Computed values

[HSE] C4 Hf1 Nb2 W1 [Pmmm, #47]: density of states within about 0.2 eV of the Fermi level = 0.252 states/eV per atom
[HSE] Ca2 La4 N1 O1 Sn2 [I4/mmm, #139]: density of states within about 0.2 eV of the Fermi level = 0.512 states/eV per atom
[MVS] TiSe₃ (titanium triselenide) [Cmcm, #63], cell parameters taken from TiS₃: density of states within about 0.2 eV of the Fermi level = 0.215 states/eV per atom
[LDA] Ca1 Cd1 Y1 Zn1 [P4mm, #99]: density of states within about 0.2 eV of the Fermi level = 0.789 states/eV per atom, mean Fermi velocity = 3.576 10⁵ m/s
[revTPSS] Ca1 Sc1 Se2 [P4/mmm, #123], cell parameters taken from CaYSe₂: density of states within about 0.2 eV of the Fermi level = 0.473 states/eV per atom, mean Fermi velocity = 5.080 10⁵ m/s
[r²SCAN] Cu2 Ni5 Pd1 [I4/mmm, #139]: density of states within about 0.2 eV of the Fermi level = 0.847 states/eV per atom, spin polarisation near the Fermi level = -64.37 %, largest spin moment on one atom = 0.667 μB
[HSE] Pb1 Sn1 [Pmma, #51]: density of states within about 0.2 eV of the Fermi level = 0.127 states/eV per atom
[HSE] Ag2 Pd3 Sn2 [R3m, #160], cell parameters taken from Mg₂Pd₃Sn₂: density of states within about 0.2 eV of the Fermi level = 0.261 states/eV per atom
[r²SCAN] Cd1 Pt1 W1 [P4/nmm, #129], (001) biaxial strain, ε_∥ = +3%, ε_⊥ = 0: density of states within about 0.2 eV of the Fermi level = 0.520 states/eV per atom, energy relative to the unstrained cell = 39.52 meV/atom, mean in-plane stress, positive in tension = 11.04 GPa
[PBEsol+SOC] N2 Sr1 Ta1 [R3̄m, #166]: density of states within about 0.2 eV of the Fermi level = 0.363 states/eV per atom, mean Fermi velocity = 5.517 10⁵ m/s
[GGA-PBEsol] In1 N1 Sc2 Y1 [P4/mmm, #123]: density of states within about 0.2 eV of the Fermi level = 0.456 states/eV per atom, shear modulus (Hill average) = 79.69 GPa, Young's modulus (Hill average) = 191.3 GPa, elastic constant C11 = 208.7 GPa, elastic constant C12 = 67.36 GPa, elastic constant C13 = 44.07 GPa
[TPSS] B19 TiAu: density of states within about 0.2 eV of the Fermi level = 0.835 states/eV per atom, mean Fermi velocity = 3.162 10⁵ m/s, spin polarisation near the Fermi level = 23.35 %, largest spin moment on one atom = 0.754 μB [lab value: ordered moment 0.15 μB (for Ti, at 2 K, by neutron diffraction, on a polycrystal)]
[HSE] TaNbP2 [Pmm2], -0.75% biaxial strain in the (010) plane: density of states within about 0.2 eV of the Fermi level = 0.067 states/eV per atom, energy relative to the unstrained cell = 1.946 meV/atom, mean in-plane stress, positive in tension = -2.780 GPa
[r²SCAN] O1 S1 Sb1 [I4/mmm, #139], uniaxial strain ε = +2% along [110]: density of states within about 0.2 eV of the Fermi level = 0.078 states/eV per atom, energy relative to the unstrained cell = 4.119 meV/atom, uniaxial stress, positive in tension = 3.723 GPa
[LDA] Al3 Bi2 P1 [P3m1, #156]: density of states within about 0.2 eV of the Fermi level = 0.048 states/eV per atom
[HSEsol+SOC] Ag1 Ba2 Sr1 [P4mm, #99]: density of states within about 0.2 eV of the Fermi level = 0.858 states/eV per atom, mean Fermi velocity = 3.045 10⁵ m/s
[MS-PBEl] SrCaRh2Zn [Imm2]: density of states within about 0.2 eV of the Fermi level = 0.726 states/eV per atom
[HLE17] As2 Ca1 [C2/m, #12]: density of states within about 0.2 eV of the Fermi level = 0.237 states/eV per atom
[HSE] Nb₂CSb MAX phase: density of states within about 0.2 eV of the Fermi level = 0.406 states/eV per atom
[HSE] Mg2Er [Fd-3m]: density of states within about 0.2 eV of the Fermi level = 0.737 states/eV per atom, spin polarisation near the Fermi level = 33.27 %, largest spin moment on one atom = 3.188 μB [lab value: Mg2Er (P63/mmc): ordered moment 7.6 μB (for Er, 3.7 K, neutron powder diffraction)]
[MS0] C1 In1 Mo1 Ta1 [P6̄m2, #187]: density of states within about 0.2 eV of the Fermi level = 0.474 states/eV per atom
[HSE] WMoPtAl [F-43m], on the lattice of WMoNiAl: density of states within about 0.2 eV of the Fermi level = 0.573 states/eV per atom, mean Fermi velocity = 4.509 10⁵ m/s
[r²SCAN] Zr3C2N [I4/mmm]: density of states within about 0.2 eV of the Fermi level = 0.208 states/eV per atom, shear modulus (Hill average) = 184.1 GPa, Young's modulus (Hill average) = 440.9 GPa, elastic constant C11 = 480.7 GPa, elastic constant C12 = 135.1 GPa, elastic constant C13 = 111.7 GPa
[GGA-PBEsol] PdSn2 [Fm-3m]: density of states within about 0.2 eV of the Fermi level = 0.389 states/eV per atom, mean Fermi velocity = 9.598 10⁵ m/s, shear modulus (Hill average) = 22.65 GPa, Young's modulus (Hill average) = 62.85 GPa, elastic constant C11 = 126.9 GPa, elastic constant C12 = 75.99 GPa
[OFR2] Ag1 Cu1 Ga2 Ti2 [P6̄m2, #187], pressurized to 12 GPa: density of states within about 0.2 eV of the Fermi level = 0.779 states/eV per atom
[r2SCAN+SOC] Ti2AlC [R3m]: density of states within about 0.2 eV of the Fermi level = 0.333 states/eV per atom, mean Fermi velocity = 4.363 10⁵ m/s
[WC] Cu3In4 [Cmmm]: density of states within about 0.2 eV of the Fermi level = 0.325 states/eV per atom
[HSE] Ni1 Sn1 [P6₃/mmc, #194], uniaxially strained by +1.5% along [0001], zero transverse strain: density of states within about 0.2 eV of the Fermi level = 0.406 states/eV per atom, mean Fermi velocity = 9.223 10⁵ m/s, energy relative to the unstrained cell = 2.210 meV/atom, uniaxial stress, positive in tension = 2.752 GPa
[r2SCAN+SOC] MoSi2-type Ti₂Pd [I4/mmm, #139], uniaxial strain ε = -0.75% along [100]: density of states within about 0.2 eV of the Fermi level = 0.589 states/eV per atom, mean Fermi velocity = 4.390 10⁵ m/s, energy relative to the unstrained cell = 0.490 meV/atom, uniaxial stress, positive in tension = -1.183 GPa
[r²SCAN] Co1 Cu1 Ru1 Ta1 [F4̄3m, #216]: density of states within about 0.2 eV of the Fermi level = 1.265 states/eV per atom, mean Fermi velocity = 2.187 10⁵ m/s, Drude plasma energy (mean over directions) = 4.194 eV, resistivity times mean free path, ρλ (mean over directions) = 9.109 10⁻¹⁶ Ω m²
[HSE] As1 Bi1 Lu2 [R3̄m, #166]: density of states within about 0.2 eV of the Fermi level = 0.116 states/eV per atom
[GGA-PBEsol] Al1 Pt1 Ti1 [P6₃/mmc, #194]: density of states within about 0.2 eV of the Fermi level = 0.670 states/eV per atom